## cubic MoAu7 (space group Im-3m)
DFT (r2SCAN) results
calculated band gap: 0.0 eV

## tetragonal MgLaScO4 (space group I4mm)
DFT (PBEsol) results
calculated band gap: 2.7 eV

## SnO, nanosheet, uniaxially strained by +1% along a shortest lattice vector
DFT (PBEsol) results
calculated band gap: 3.0 eV

## tetragonal SrCl2 (space group P42/mnm)
hybrid DFT (HSE06) results
calculated band gap: 6.6 eV
observed: SrCl2 (Fm-3m): band gap 7.5 eV (Cl K and L2)

## trigonal Ga2SiTe (space group P3m1), -1% biaxial strain parallel to (0001)
PBE+D3(BJ) results
calculated band gap: 0.0 eV

## monoclinic CuBiCl4 (space group C2/m)
B3PW91 results
calculated band gap: 1.9 eV

## ZrTi3Si3Ge (space group Pm), +1.6% biaxial strain in the (001) plane, other dimensions held
DFT (PBE) results
calculated band gap: 0.0 eV

## tetragonal MgFe2B2 (space group I4/mmm), in the LuFe2B2 lattice
DFT (PBE) results
calculated band gap: 0.0 eV

## orthorhombic In2GaP2As (space group Imm2)
DFT (PBE) results
calculated band gap: 0.6 eV

## diamond cubic Si (space group Fd-3m)
PBE+SOC results
calculated band gap: 0.6 eV
observed: band gap 1.1 eV (diamond cubic)

## hexagonal PBr3 (space group P63), -1% biaxial strain parallel to (0001)
PBE0 results
calculated band gap: 4.7 eV

## h-TiAl2, sheared by +1.8% between the [010] and [100] axes
DFT (r2SCAN) results
calculated band gap: 0.0 eV

## LuYIn2O6 (space group Imm2)
B3LYP+D3(BJ)-ATM results
calculated band gap: 3.9 eV

## rhombohedral ordered CdS0.8Se0.2 (space group R3m), -0.8% biaxial strain parallel to (10-10)
PBE+D3 results
calculated band gap: 0.8 eV

## CdI2-type MgI2
DFT-LDA results
calculated band gap: 3.3 eV

## AlB5P6 (space group Cm), -0.8% uniaxial strain along [100]
HSE06@PBE results
calculated band gap: 1.6 eV

## Sr2AlTaO6 (space group P4/mmm)
HSE06@PBE results
calculated band gap: 3.0 eV

## trigonal InAuB2C2 (space group P-3m1)
rev-vdW-DF2 results
calculated band gap: 0.0 eV

## orthorhombic TiVSiGe (space group Pmm2), +3.6% biaxial strain parallel to (001)
DFT-LDA results
calculated band gap: 0.0 eV

## trigonal Be2BiBr (space group P3m1)
hybrid DFT (HSE06) results
calculated band gap: 0.0 eV

## WSSe, sheet
DFT (r2SCAN) results
calculated band gap: 1.8 eV

## Zn2GaAl3O8 (space group Cm), -3% uniaxial strain along [001], other dimensions held
DFT-LDA results
calculated band gap: 2.3 eV

## SrPbSn2O6 (space group I-42m), +1% uniaxial strain along [001]
SCAN results
calculated band gap: 1.8 eV

## monoclinic MgHg5S3Se3 (space group Pm)
DFT (PBE) results
calculated band gap: 0.0 eV